Computed values

Cd2Hg8Se3STe6 (space group Pm)
functional: HSE06
remark: doubtful: it includes the strain energy of another functional's geometry
CdHg₄Se₂Te₃–CdHg₄S₂Te₃ mixing energy (R3m endmembers as reference): 0.701 meV per atom

AuSbTe (space group C2/m)
functional: HSEsol+SOC
near-Fermi-level density of states (DOS, window half-width ≈ 0.4 eV): 0.217 states/eV per atom

(110)-oriented Fe₅PtPdNi₃ surface (space group P4mm, #99), 5.5-Å-thick slab
functional: HSE06
calculated VBM–CBM gap: 0.00 eV

(112̄0)-oriented Sc₄SnC₂Se surface (space group P6̄m2, #187), 3.4-Å-thick slab
functional: PBEsol
remark: doubtful
WF: 3.25 eV

cupric sulfate, 2D sheet
functional: r2SCAN
valence band maximum below the vacuum level: 7.75 eV

NbNi3Se4 (space group P-43m), Cu substituting for Ni, 1 in 12
functional: HSE06
calculated widest DOS gap near the Fermi level EF: 1.392 eV
calculated energy separation between the highest filled and lowest empty states: 1.392 eV
total spin magnetic moment of the cell: 11 μ_B
maximum site-projected spin moment: 0.975 μ_B

Sr₂CdO₃ (space group Immm, #71), neutral Fᵢ, 30-atom supercell, referenced to the pure elements
functional: HSE06
E_form: -0.62 eV

(112̄0)-oriented SrCaNI surface (space group R3̄m, #166), 9.6-Å-thick slab
functional: HISS
calculated direct band gap: 2.091 eV

LiSrBi (space group Pnma), Ca substituting for Sr, 1 in 8
functional: BEEF-vdW
substitutional energy: 0.17 eV

(101̄0)-oriented Mg₂Rh surface (space group P6̄2m, #189), 6.5-Å-thick slab
functional: rev-vdW-DF2
near-Fermi-level density of states (DOS, window half-width ≈ 0.2 eV): 0.460 states/eV per atom

ordered CdSe₀.₅Te₀.₅ (space group P4/nmm, #129), Ga(Cd) (next to 1 Se and 5 Te), doped with 12.5% gallium
functional: r²SCAN+rVV10
near-Fermi-level density of states (DOS, window half-width ≈ 0.4 eV): 0.164 states/eV per atom

MgAu₁₄Al (space group P4/mmm, #123), In(Au) (site 4 of 5), sublattice concentration 1/28
functional: r2SCAN
remark: doubtful: the k-mesh, or the interpolation on it, may be too coarse
near-Fermi-level density of states (DOS, window half-width ≈ 0.4 eV): 0.295 states/eV per atom

(100)-oriented TiFe₂Al₅ surface (space group I4/mmm, #139), 9.8-Å-thick slab
functional: r2SCAN
surface formation energy: 1.81 J/m^2

Ca₂Cu₄GaSi₃ (space group P4̄m2, #115), neutral V(Si) (4-fold site), 30-atom supercell
functional: HSE06
near-Fermi-level density of states (DOS, window half-width ≈ 0.4 eV): 0.349 states/eV per atom

Ca₈BiSb₅ (space group I4̄, #82), neutral Caᵢ, 28-atom supercell, referenced to the pure elements
functional: HSE06
remark: doubtful: it includes the strain energy of another functional's geometry
E_form: 0.14 eV

MnFeSi₂ (space group Fm3̄m, #225), Ga(Si), sublattice concentration 1/16
functional: PBEsol
unit-cell edge length a: 5.512 Å
⟨dNN⟩ (dopant site, 8-fold coordination): 2.426 Å
relative variation of the volume per atom: 0.896 %

Ti4NbAl5 (space group Cm), neutral Nb interstitial, 30-atom cell
functional: HSE06
remark: doubtful: a label or description may not fit the structure that was computed
near-Fermi-level density of states (DOS, window half-width ≈ 0.4 eV): 0.513 states/eV per atom

Nb₅Ru₃ (space group P4/mmm, #123)
functional: r2SCAN
near-Fermi-level density of states (DOS, window half-width ≈ 0.2 eV): 1.075 states/eV per atom

Sr2CaAg2 (space group P4/mbm), neutral Ag interstitial, 30-atom cell, from the pure elements
functional: SevenNet-0 (machine-learned potential)
E_form: 0.24 eV

Mg4CuZn, (100) film, about 13 Å thick, with Cd for the outermost Mg
functional: optPBE-vdW
WF: 4.19 eV

HfFe₅ (space group F4̄3m, #216), Cu(Fe) (16-fold site), sublattice concentration 1/20
functional: HSE06
near-Fermi-level density of states (DOS, window half-width ≈ 0.4 eV): 0.420 states/eV per atom
electron spin polarization in an energy window around EF: -24.90 %
total spin magnetic moment of the cell: 46.83 μ_B
maximum site-projected spin moment: 3.188 μ_B

(110)-oriented Mg₂RhAu surface (space group P4/mmm, #123), 6.9-Å-thick slab
functional: HISS+SOC
remark: doubtful: it includes the strain energy of another functional's geometry
surface formation energy: 1.33 J/m^2

RbHgSbSe₃ (space group P2₁/c, #14)
functional: BLYP
calculated widest DOS gap near the Fermi level EF: 1.050 eV
calculated energy separation between the highest filled and lowest empty states: 1.050 eV
observed: band gap = 1.7 eV (powder, diffuse reflectance)

SrMgPt₂Zn (space group I4̄m2, #119)
functional: PBEsol
near-Fermi-level density of states (DOS, window half-width ≈ 0.4 eV): 0.350 states/eV per atom